| compound | space group | system | observed | functional | remark | calculated E_gap [eV] |
|---|---|---|---|---|---|---|
| monoclinic AlSiP | #8 | - | - | HSE06 | - | 1.66 |
| CuTaN2 | I41/amd | - | CuTaN2 (delafossite, R-3m): band gap 1.5 eV (powder, diffuse reflectance) | HSE06 | - | 1.54 |
| hexagonal HfNi6Sn | #187 | - | - | HSE06 | - | 0.00 |
| monoclinic NaLi3B2F10 | #12 | under biaxial strain of -0.5% in the (001) plane | - | HISS | - | 10.90 |
| tetragonal Al2GeS | #122 | under biaxial strain of -1% in the (110) plane | - | mBJ | - | 1.75 |
| tetragonal Rb2CsNbSe4 | #121 | - | - | HSE06 | - | 2.94 |
| orthorhombic Sr2OI2 | #72 | under biaxial strain of -1% in the (100) plane | - | HSEsol+SOC | - | 4.06 |
| cubic FrRbTiCl6 | #216 | - | - | EV93 | - | 2.44 |
| hexagonal CaCuGe | #187 | at the lattice parameters of SrCuGe | - | HSE06 | - | 0.00 |
| TaOsRh2 | C2/m | - | - | HSE06 | - | 0.00 |
| monoclinic Rb4HCl2Br | #10 | -1% axial strain in the [100] direction | - | HSE06 | - | 4.47 |
| rhombohedral KMg4Sb3 | #166 | under biaxial strain of +1% in the (0001) plane | - | DD-r2SCANH | - | 1.51 |
| trigonal W2Ti2S7Se | #156 | ε_biax = +3% in the (0001) plane, all other strains zero | - | HSEsol | - | 0.00 |
| trigonal BaMn2Bi2 | #164 | - | - | HISS | not the ground state; doubtful | 0.31 |
| rhombohedral CuAl4Si | #166 | - | - | PBEsol | - | 0.00 |
| monoclinic Zn2ScPd2 | #12 | at the lattice parameters of Mg2ScPd2 | - | r2SCAN+SOC | - | 0.00 |
| cubic RhNiCuIn | #216 | - | - | LDA | - | 0.00 |
| Ti4SiCN2 | Pmm2 | - | - | HSE06 | - | 0.00 |
| monoclinic TlAsF4 | #5 | - | - | PBEsol | - | 4.40 |
| monoclinic SrCaO4 | #12 | - | - | r2SCAN+D3(BJ) | - | 3.00 |
| tetragonal AgCuPS4 | #82 | under biaxial strain of -3% in the (001) plane | - | HSE06 | - | 0.00 |
| tetragonal Cs2MgCl4 | #139 | - | - | BLYP+D3(BJ) | - | 4.91 |
| tetragonal W2IrCo | #139 | - | - | HSE06 | - | 0.00 |
| rhombohedral SrCaNBr | #160 | - | - | PBEsol | - | 2.05 |